Computed values

## ScAuAg (space group I4mm, no. 107), +2% [110] uniaxial strain, lateral dimensions fixed
WC results
density of states within about 0.2 eV of the Fermi energy: 0.389 states/eV per atom
Fermi velocity averaged over the Fermi surface: 5.335 10⁵ m/s

## ordered Hf$_{0.5}$Ti$_{0.5}$Se$_{2}$ (space group P2/m, no. 10)
LDA results
density of states within about 0.2 eV of the Fermi energy: 0.231 states/eV per atom

## CsClF6 (space group R-3), +1.6% biaxial strain in the (0001) plane
SevenNet-l3i5 (machine-learned potential) results
strain-induced change in total energy: 0.507 meV/atom
mean in-plane stress (negative in compression): 0.267 GPa

## ordered Al$_{0.5}$Ga$_{1.5}$CO (space group Fmm2, no. 42)
SCAN+rVV10 results
remark: doubtful
harmonic average of the effective mass of holes over crystal directions: 0.521 m0

## RuSi (ruthenium monosilicide) (space group C2/m, no. 12)
HSE06 results
density of states within about 0.2 eV of the Fermi energy: 0.538 states/eV per atom
Fermi velocity averaged over the Fermi surface: 4.333 10⁵ m/s

## AgCd2TlSe4 (space group I-42m)
PET-OMAD-S (machine-learned potential) results
bulk modulus K: 49 GPa

## Ga2O3 (space group Pnma)
PBEsol results
remark: doubtful: the cells may differ in a second way, such as a distortion that only some of them made, so their differences needn't come from the stated change
low-frequency dielectric constant: 8.6
experimental value: Ga2O3 (C2/m): static permittivity = 10 (approximate)

## CuPd (space group P3m1, no. 156)
HSE06 results
density of states within about 0.2 eV of the Fermi energy: 0.412 states/eV per atom
Fermi velocity averaged over the Fermi surface: 7.102 10⁵ m/s

## MgSc$_{2}$CSn (space group P4/mmm, no. 123)
PBEsol results
atomic volume: 17.7 A^3/atom

## AuAlO$_{2}$ (space group Pna2$_{1}$, no. 33)
PBEsol results
harmonic average of the effective mass of holes over crystal directions: 1.750 m0
Voigt–Reuss–Hill shear modulus: 26.70 GPa
isotropic Young's modulus in the Voigt–Reuss–Hill (VRH) scheme: 73.26 GPa
ν (Hill average): 0.372
longitudinal sound velocity v$_{l}$ (polycrystalline): 4.108 km/s

## chalcopyrite AgAlSe2 (space group I-42d)
r2SCAN+D3(BJ)-ATM results
remark: without LO-TO splitting
highest Γ-point phonon frequency: 365 cm⁻¹

## Cu$_{2}$InBSe$_{4}$ (space group I$\bar{4}$, no. 82)
HSE06 results
computed E$_{gap}$: 1.77 eV

## CuAl2-type Ta2Ni (space group I4/mcm), +3% biaxial strain in the (001) plane
EAM (force field) results
softest optical mode frequency at q = 0 (negative if unstable): 79.69 cm⁻¹

## KTlHfF6 (space group P312)
PBEsol results
Voigt–Reuss–Hill shear modulus: 6.97 GPa
isotropic Young's modulus in the Voigt–Reuss–Hill (VRH) scheme: 18.50 GPa
elastic constant C$_{11}$: 40.17 GPa
elastic constant C$_{12}$: 26.60 GPa
elastic constant C$_{13}$: 10.22 GPa

## ordered KNa$_{0.5}$Li$_{0.5}$Te (space group P$\bar{4}$m2, no. 115)
PBEsol results
low-frequency dielectric constant: 9.3

## VMoGe4 (space group Cmmm)
SevenNet-0 (machine-learned potential) results
bulk modulus K: 147 GPa

## CsSnH (space group Ama2), +0.75% shear strain between [010] and [100]
PBEsol results
remark: without LO-TO splitting
highest Γ-point phonon frequency: 1522 cm⁻¹

## ordered In$_{0.25}$Al$_{0.75}$N (space group P3m1, no. 156)
PBEsol results
computed E$_{gap}$: 1.41 eV

## Zr2NiAs4 (space group P-4m2)
PBEsol results
formation energy from the elements: -0.86 eV/atom

## InGa$_{5}$Sb$_{6}$ (space group P3m1, no. 156), ε$_{biax}$ = -1% in the (10$\bar{1}$0) plane
HSE12s results
atomic volume: 29.4 A^3/atom

## K$_{3}$Ag$_{3}$As$_{2}$ (space group R$\bar{3}$m, no. 166)
PET-MAD-S 1.6 (machine-learned potential) results
atomic volume: 27.7 A^3/atom
experimental value: volume = 27.64 Å³/atom (diffraction)

## zinc-blende magnesium selenide, ε$_{biax}$ = +2.4% in the (111) plane
HSE06 results
computed E$_{g}$^dir: 3.311 eV
experimental value: unstrained MgSe (zinc blende, F-43m): band gap = 4.05 eV (300 K)

## WS3 (space group P6/mmm)
r2SCAN+SOC results
atomic volume: 27.6 A^3/atom

## Na2HgSe2 (space group I4/mmm), +1.6% biaxial strain in the (001) plane
MN15 results
computed E$_{gap}$: 3.25 eV

## LaAl$_{2}$LuO$_{6}$ (space group P3m1, no. 156)
MACE-MPA-0 (machine-learned potential) results
softest optical mode frequency at q = 0 (negative if unstable): 38.83 cm⁻¹

## Li2Au2SnPbO4 (space group C2)
HISS+SOC results
electron band mass: 0.39 m0

## YHfAu$_{2}$Ge$_{2}$ (space group P$\bar{3}$m1, no. 164)
AM05 results
formation energy from the elements: -0.64 eV/atom

## IrIn6 (space group P4/mmm), +3% biaxial strain in the (110) plane
PBEsol results
density of states within about 0.2 eV of the Fermi energy: 0.469 states/eV per atom
mean in-plane stress (negative in compression): 1.957 GPa

## Cu$_{3}$AgGe$_{2}$S$_{4}$Te$_{2}$ (space group P1, no. 1)
r2SCAN results
average distance from Cu to its 4 nearest neighbors: 2.386 Å

## Y$_{2}$CrN (space group R$\bar{3}$m, no. 166)
PBEsol results
remark: without LO-TO splitting
highest Γ-point phonon frequency: 370 cm⁻¹

## Mg2ZnC3N6 (space group C2/m), at 4 GPa
HSEsol results
atomic volume: 10.2 A^3/atom

## ZnGeN$_{2}$ (zinc germanium nitride) (space group R$\bar{3}$m, no. 166)
LDA (VWN) results
electron band mass: 0.45 m0